Sb2Te3 (antimony(III) telluride) in No. 166 by SevenNet-0+D3(BJ) (machine-learned potential) -> volume 31 Å³ per atom [experiment: volume 31.24 Å³/atom (diffraction)]
cubic perovskite CsCdF3 in Pm-3m by DFT-PBEsol -> volume 18 Å³ per atom
SiO2 (silicon dioxide) in No. 9 by DFT-PBE -> volume 16 Å³ per atom [experiment: volume 14.74 Å³/atom (diffraction)]
ZnGaAlO4 in No. 74 by DFT-PBEsol -> volume 10 Å³ per atom